Simulation summary

Compound & Space group & System & Theory & Remark & Average volume per atom [Å³/atom] & experiment \\
\hline
ZnHg4SeTe4 & Imm2 & - & r2SCAN & - & 32.9 & - \\
rhombohedral KZn4P3 & R-3m, no. 166 & - & PBEsol+D3(BJ) & - & 18.6 & volume 20.19 Å³/atom (200 K, diffraction) \\
monoclinic FeV2S4 & C2/m, no. 12 & - & HSE06 & doubtful: the cell isn't fully relaxed & 17.2 & - \\
orthorhombic Bi2TeO6 & Cmce, no. 64 & at 9 GPa & r2SCAN & - & 12.5 & - \\
SiC2O4 & C2/c & - & r²SCAN+rVV10 & - & 12.6 & - \\
monoclinic ReWS2Se2 & Pm, no. 6 & - & r²SCAN+D3(BJ) & - & 19.2 & - \\
cubic LaAlF6 & Fm-3m, no. 225 & [110] axis strained uniaxially by +1% & HSE06 & - & 17.8 & - \\
PbZnSSe & R3m & - & r2SCAN & - & 27.8 & - \\
trigonal Mg2Y3Sn & P-3m1, no. 164 & biaxial ε∥ = +2.4%, (0001) plane & SevenNet-0 (machine-learned potential) & - & 28.0 & - \\
trigonal GaAl5P5As & P3m1, no. 156 & biaxial ε∥ = -2.4%, (0001) plane & r2SCAN & - & 20.1 & - \\
cubic La3Cu3Sb4 & I-43d, no. 220 & biaxial ε∥ = -1.5%, (110) plane & r2SCAN & - & 23.7 & - \\
monoclinic AsSe & C2/c, no. 15 & at 4.5 GPa & r²SCAN+D3(BJ) & - & 22.9 & AsSe (P21/c) at ambient pressure: volume 26.68 Å³/atom (diffraction) \\
trigonal Zn6TeS5 & P31m, no. 157 & - & PET-OMat-S+D3(BJ) (machine-learned potential) & - & 20.8 & - \\
Cd3Hg5O8 & P1 & at 2 GPa & r²SCAN+D3(BJ) & - & 14.3 & - \\
orthorhombic IrSeBr & Pmmn, no. 59 & at 3 GPa & r²SCAN+D3(BJ) & - & 21.6 & - \\
trigonal Zr3TaIn2C2 & P3m1, no. 156 & - & r2SCAN & - & 17.6 & - \\
Nb2V3Mo & R-3m & - & PET-OMAD-S (machine-learned potential) & - & 15.2 & - \\
orthorhombic ordered SrHf0.5Zr0.5P2 & Cmmm, no. 65 & ordered, space group P2/m, 62% unlike pairs & PBEsol & - & 21.5 & - \\
tetragonal Ta5Nb2 & I4/mmm, no. 139 & biaxial ε∥ = -1.5%, (001) plane & PET-OMAD-S (machine-learned potential) & - & 17.5 & - \\
triclinic C26H10N4 & P-1, no. 2 & at 8 GPa & rVV10 & doubtful: the cell isn't fully relaxed & 8.3 & C26H10N4 (P-1) at ambient pressure: volume 12.45 Å³/atom (100 K, diffraction) \\
rhombohedral NaScS2 & R-3m, no. 166 & - & SevenNet-0+D3(BJ) (machine-learned potential) & - & 19.4 & - \\
orthorhombic MgCd2Te3 & C222, no. 21 & ordered, space group C222, 13% unlike pairs & r2SCAN & - & 31.0 & - \\
tetragonal Nb5W4 & I4/mmm, no. 139 & - & r2SCAN & - & 17.0 & - \\
tetragonal ordered ZnTe0.5Se0.5 & P-4m2, no. 115 & - & PBEsol & - & 25.1 & - \\
monoclinic SnTaNbTe6 & Cm, no. 8 & - & r²SCAN+rVV10 & - & 29.1 & - \\
tetragonal CoPd2Zn & P4mm, no. 99 & - & r2SCAN & - & 13.5 & - \\
monoclinic KRuO3 & P21/m, no. 11 & - & PBEsol & - & 14.0 & - \\
tetragonal ordered Sr0.8Ba0.2S & I4/m, no. 87 & - & HSE06 & - & 28.6 & - \\
monoclinic CuInI4 & C2/m, no. 12 & - & rev-vdW-DF2 & - & 33.4 & - \\
YZnGa & P63/mmc & - & BEEF-vdW & - & 20.5 & - \\
trigonal CaSn2S3 & P-3m1, no. 164 & at 1.5 GPa & r2SCAN & - & 23.9 & - \\
Hg2PoTe & P4/mmm & +2% uniaxial strain along [110] & r²SCAN+SOC & - & 30.0 & - \\